C10H10Cl2 (P21): theory against experiment

Volume. Calculations give 9.86 Å³/atom with r²SCAN+rVV10. Experiment gives 10.33 Å³/atom (150 K, diffraction).